Simulation summary

HSE06@PBE run on CdCl₂ (space group Pnnm, no. 58), on the lattice of CaCl2 finished: calculated smallest direct gap = 3.526 eV; vs measured: unstrained CdCl2 (R-3m): band gap = 6.4 eV (single crystal, near-normal-incidence reflectance)
GW (G0W0@PBE) run on hexagonal Li₃P (space group P6₃/mmc, no. 194), -1% biaxial strain in the (11-20) plane finished: calculated smallest direct gap = 2.927 eV